compound & space group & experiment & theory & remark & theoretical band gap [eV] \\
\hline
BiO(AsO4) & C2/c & - & HSE & - & 2.4 \\
Y$_5$TaWO$_{12}$ & C2, No. 5 & - & HSE & - & 2.4 \\
Na$_5$Ca$_7$Co$_4$N$_{12}$ & Pm, No. 6 & - & HSE & - & 1.5 \\
Na$_3$Cu$_9$P$_4$S$_{16}$ & P$\bar{4}$m2, No. 115 & - & HSE & - & 2.4 \\
skutterudite Sn$_3$Ir$_2$Te$_3$ & - & - & r2SCAN+rVV10 & - & 0.8 \\
Ba$_8$Sr$_7$Hg(O$_2$)$_{16}$ & P1, No. 1 & - & DD-r2SCANH with spin-orbit coupling & - & 4.9 \\
CuGaHfS$_3$ & Cmcm, No. 63 & - & HSE & - & 1.4 \\
ordered Mg$_{0.5}$Zn$_{0.5}$O & P2/m, No. 10 & Mg0.5Zn0.5O (alloy): band gap = 4.5 eV (film) & HSE & - & 3.7 \\
Cs$_2$AsSe$_2$ & P2$_1$/c, No. 14 & - & r2SCAN+rVV10 & - & 2.0 \\
Ta2O5 & Fm-3m & Ta2O5 (Amm2): band gap = 4.0 eV (powder, diffuse reflectance) & HSEsol & - & 4.8 \\
SiS$_2$ (silicon(IV) sulfide) & C2/c, No. 15 & - & HSE & - & 3.0 \\
Al2BiO3F3 & P31m, no. 157 & - & HSE & - & 6.2 \\
LiAlSnSiN4 & I-4 & - & HSE & - & 3.4 \\
zinc blende lithium fluoride & F$\bar{4}$3m, No. 216 & LiF (Fm-3m): band gap = 14.0 eV & HSE & - & 10.1 \\
Pb2CdS3 & Pnma & - & r2SCAN+rVV10 & - & 1.6 \\
SrIrF$_6$ & R$\bar{3}$, No. 148 & - & HSE & - & 2.1 \\
LaSc$_8$Mg$_{23}$ & P4/mmm, No. 123 & - & r²SCAN & - & 0.0 \\
ordered Na$_{0.25}$Li$_{0.75}$F & Pm$\bar{3}$m, No. 221 & - & r²SCAN & - & 8.9 \\
kesterite Ag$_2$ZnSnTe$_4$ & - & - & HSE06+D3 & - & 1.0 \\
SmTiO2N & Pc & - & GW (G0W0 from r2SCAN) & 4f levels left out & 3.2 \\
ZrSn2O6 & Pbcn & - & r²SCAN & - & 3.3 \\
CsInF$_3$ & Fm$\bar{3}$m, No. 225 & - & r²SCAN & - & 3.3 \\
ScMgFe2Ir4 & P4/mmm & - & r²SCAN & - & 0.0 \\
MgTiTeO$_6$ & P$\bar{3}$1c, No. 163 & - & HSE & - & 4.3 \\
Sr$_2$Sb$_2$O$_7$ (strontium pyroantimonate) & Fd$\bar{3}$m, No. 227 & Sr2Sb2O7 (weberite, Imma): band gap = 4.0 eV & GGA-PBEsol & - & 0.0 \\
Ba3Lu2O5I2 & I4/mmm & - & DD-r2SCANH with spin-orbit coupling & - & 5.7 \\
TlSbF$_6$ (thallium(I) hexafluoroantimonate) & R$\bar{3}$, No. 148 & - & DD-r2SCANH with spin-orbit coupling & - & 7.9 \\
MnIr$_4$ & P2$_1$/c, No. 14 & - & r²SCAN & - & 0.0 \\
KSbTe & P2$_1$/m, No. 11 & - & r2SCAN+rVV10 & - & 0.0 \\
K$_8$Na$_7$RuC$_{16}$ & Pm, No. 6 & - & HSE & - & 2.3 \\
Ru$_9$Rh$_6$PdAu$_8$ & P$\bar{6}$2m, No. 189 & - & r²SCAN & - & 0.0 \\
Ra$_2$Ga$_2$Se$_5$ & Pbca, No. 61 & - & HSE & - & 2.6 \\